First-principles data

r2SCAN+rVV10 run on Ba2SiSe3S (P21) finished: average volume per atom = 29 A^3/atom
r²SCAN run on LaIr2O6 (P-31m) finished: average volume per atom = 14 A^3/atom
r2SCAN+rVV10 run on NaTlS3 (Cmc21) finished: average volume per atom = 24 A^3/atom
r2SCAN+rVV10 run on KMgP (P4/nmm) finished: average volume per atom = 25 A^3/atom
r²SCAN run on Sc2Se3 (Fddd) finished: average volume per atom = 24 A^3/atom
r²SCAN run on CaCo2H6 (Pmma) finished: average volume per atom = 8 A^3/atom
r²SCAN run on Li2B2Se5 (C2/c) finished: average volume per atom = 19 A^3/atom [expt.: volume 18.25 Å³/atom (diffraction)]
r²SCAN run on Rh2Te3 (R-3c) finished: average volume per atom = 23 A^3/atom
HSE run on wolframite InNbO4 finished: average volume per atom = 12 A^3/atom [expt.: volume 11.96 Å³/atom (diffraction)]
r²SCAN run on Sr3AsN (Pm-3m) finished: average volume per atom = 26 A^3/atom
r²SCAN run on FeCo5Ga4 (R-3m) finished: average volume per atom = 12 A^3/atom
r²SCAN run on chalcopyrite ZnSiP2 (I-42d) finished: average volume per atom = 19 A^3/atom
r2SCAN+rVV10 run on Ga2SiSe (I-42d) finished: average volume per atom = 23 A^3/atom
r²SCAN run on A15 Mo3Pt (Pm-3n) finished: average volume per atom = 15 A^3/atom [expt.: volume 15.50 Å³/atom (diffraction)]
r2SCAN+U run on Ca3LaCr2Ti2O12 (Pm) finished: average volume per atom = 11 A^3/atom
r²SCAN run on Tm6IO12 (R-3) finished: average volume per atom = 13 A^3/atom